First-principles data

## zinc-blende GeSn, P = 6 GPa
PBEsol results
mean atomic volume: 26.0 A^3/atom

## monoclinic In2SeTe in No. 8
PBE+D3(BJ) results
mean atomic volume: 28.3 A^3/atom

## tetragonal LuNbO4 in No. 115
PBE results
mh* (harmonic average over directions): 1.480 m_e

## gamma-GaSe
GW (G0W0@PBE) results
calculated lowest direct band-gap energy E_dir: 1.959 eV
experiment: band gap 2.1 eV (Photoluminescence)

## trigonal Co2NiSi6 in No. 164, [0001] axis strained uniaxially by -1.2%
PBE results
lattice constant a: 3.811 Å
cell parameter along the c axis: 9.257 Å
theoretical density: 4.920 g/cm^3
average nearest-neighbor distance: 2.300 Å
minimum first-shell coordination distance d_min of Si: 2.276 Å
distance from Si to its farthest first-shell neighbor: 2.703 Å

## Ti8Al4CN3 in P-3m1, +0.75% biaxial strain in the (10-10) plane
PBE results
cell parameter along the c axis: 27.50 Å
theoretical density: 4.167 g/cm^3
average nearest-neighbor distance: 2.280 Å
minimum first-shell coordination distance d_min of N: 2.083 Å
distance from N to its farthest first-shell neighbor: 2.100 Å
lattice strain Δd/d0 of the (10-10) planes: -0.360 %

## ZrTiSi4 in F222
PET-MAD-S 1.6 (machine-learned potential) results
mean atomic volume: 15.3 A^3/atom

## tetragonal CoCrO6Sr2 in No. 123
LAK results
average DOS within approximately ±0.2 eV of the Fermi level: 0.519 states/eV per atom
spin polarisation in the vicinity of the Fermi level: 41.09 %
maximum spin magnetic moment on a single atom: 2.521 Bohr magnetons

## HfSnO4 in Pmma
r2SCAN results
lattice constant a: 3.997 Å
unit cell dimension b: 6.457 Å
cell parameter along the c axis: 9.448 Å
theoretical density: 4.920 g/cm^3
average nearest-neighbor distance: 1.973 Å
minimum first-shell coordination distance d_min of Sn: 1.926 Å

## monoclinic NiSi4Ti2W in No. 6, -1.2% (001) biaxial strain
PET-OMat-S (machine-learned potential) results
ΔE vs. the undeformed cell: 2.738 meV per atom
⟨σ∥⟩ (tension positive): -2.415 GPa

## CrTiCN in R3m
PBEsol results
lattice constant a: 2.959 Å
cell parameter along the c axis: 14.18 Å
theoretical density: 5.833 g/cm^3
average nearest-neighbor distance: 2.047 Å
minimum first-shell coordination distance d_min of N: 2.084 Å
distance from N to its farthest first-shell neighbor: 2.098 Å

## hexagonal C2WZr in No. 187, +1% (0001) biaxial strain
PET-OMat-S (machine-learned potential) results
remark: without LO-TO splitting
maximum zone-center phonon frequency (no LO-TO splitting): 672 cm⁻¹

## WO3 in P4/nmm
PET-OMAD-S (machine-learned potential) results
mean atomic volume: 13.9 A^3/atom
experiment: volume 13.83 Å³/atom (diffraction)

## trigonal Ga3N2P in No. 156, -1% (0001) biaxial strain
PBE results
average DOS within approximately ±0.4 eV of the Fermi level: 0.059 states/eV per atom
ΔE vs. the undeformed cell: 2.550 meV per atom
⟨σ∥⟩ (tension positive): -2.593 GPa

## cubic InS in No. 225, P = 1 GPa
PBEsol results
average DOS within approximately ±0.2 eV of the Fermi level: 0.477 states/eV per atom

## WTiSe3Te, sheet, +0.75% biaxial strain in its plane
revPBE results
calculated energy band gap: 0.00 eV

## cubic CsF6GeNa in No. 216
PET-MAD-S 1.6 (machine-learned potential) results
formation enthalpy: -2.94 eV/atom

## I2Sn, isolated sheet
LDA results
electron effective mass m*: 0.23 m_e

## cubic O3PbSb in No. 221
PBE results
average DOS within approximately ±0.2 eV of the Fermi level: 0.147 states/eV per atom

## tetragonal CaHf2O6Pb in No. 123, lattice fixed to that of CaPbTi2O6
PBE results
average nearest-neighbor distance: 2.114 Å
average nearest-neighbor distance at the 6-coordinate Hf site: 1.964 Å

## orthorhombic BaO6SrZr2 in No. 63, -0.8% (001) biaxial strain
r2SCAN results
lattice constant a: 8.236 Å
unit cell dimension b: 8.299 Å
cell parameter along the c axis: 8.358 Å
theoretical density: 5.853 g/cm^3
average nearest-neighbor distance: 2.216 Å
minimum first-shell coordination distance d_min of O: 2.084 Å

## trigonal Mg2STe in No. 156, -2% (0001) biaxial strain
PBE results
calculated lowest direct band-gap energy E_dir: 1.474 eV

## Ge7Si in P3m1
MACE-MPA-0 (machine-learned potential) results
elastic stiffness coefficient c44: 39.76 GPa

## ZrSn2S2Se4 in P3m1
LDA results
remark: doubtful: the gap is so narrow that the bands may be inverted
mh* (harmonic average over directions): 0.263 m_e